Crystal & Space group & lab value & Theory & Cell volume per atom [Å^3/atom] \\
\hline
PdSe & P4₂/mbc & volume 19.50 Å³/atom (153 K, diffraction) & r2SCAN & 20.1 \\
I₉Rb₃Rh₂ & R3̄c & - & vdW-DF-cx & 37.5 \\
CoSbTi & P6̄2m & - & r2SCAN & 16.1 \\
F₂Ga₆IO₁₄Sb & C2/m & - & r2SCAN & 10.5 \\
CsPd3Se3 & Fmmm & - & r2SCAN & 27.6 \\
ordered In₀.₂₅Ga₀.₇₅N & Pmn2₁ & - & r2SCAN & 12.4 \\
CuGeRbS₃ & C2/c & - & r2SCAN & 23.7 \\
Hf₃Mg₃N₅O₃Sc₂ & P4/mmm & - & r2SCAN & 10.9 \\
Ag₃₃Sr₂₀ & Cm & - & r2SCAN+rVV10 & 27.6 \\
Ti4Ge3 & I-43d & - & r2SCAN & 16.3 \\
RuGa2 & Fddd & - & HSE06 & 13.9 \\
CuGaSiTe4 & I-4 & - & r2SCAN+rVV10 & 28.4 \\
O₅RuTa & Cc & - & r2SCAN & 11.4 \\
LiMgInTe3 & Cc & - & r2SCAN & 33.7 \\
MgBeF4 & P3121 & - & r2SCAN+rVV10 & 12.3 \\
Ta3Ru8Sn5 & Cm & - & r2SCAN & 16.6 \\
O₉Rb₂Si₄ & P31m & - & r2SCAN+rVV10 & 16.8 \\
OTi₆ & P3̄1c & volume 15.49 Å³/atom (diffraction) & r2SCAN & 15.2 \\
SnSrTe₂ & P4/mmm & - & r2SCAN & 35.2 \\
Ni₃₃O₃₂ & P4̄2m & - & r2SCAN & 9.2 \\
Ca₃Mg₂₁O₃₂Ti₄ & Cmmm & - & HSE06 & 10.5 \\
Si & Pbam & Si (Fd-3m): volume 20.02 Å³/atom (diffraction) & r2SCAN+rVV10 & 20.3 \\
CoFe₂Pt & Fm3̄m & - & r2SCAN & 13.0 \\
Cu₂I₄Mg & I4̄2m & - & r2SCAN+rVV10 & 31.6 \\
BeS₄Sc₂ & Pnma & - & r2SCAN & 19.5 \\
PbCdTeO6 & P312 & - & r2SCANh & 13.3 \\
Cu₄MnSn & F4̄3m & - & r2SCAN & 13.8 \\
Ba₂Nb₂O₁₀TaTl & Cmcm & - & r2SCAN & 15.4 \\
Ni₅Pt₃ & P4/mmm & - & r2SCAN & 12.5 \\
Ta4C3N & Pm-3m & - & PBEsol & 10.8 \\
SnTe & P2₁3 & SnTe (Fm-3m): volume 31.55 Å³/atom (diffraction) & r2SCAN+rVV10 & 32.8 \\
AuTi₂ & I4/mmm & - & r2SCAN & 17.0 \\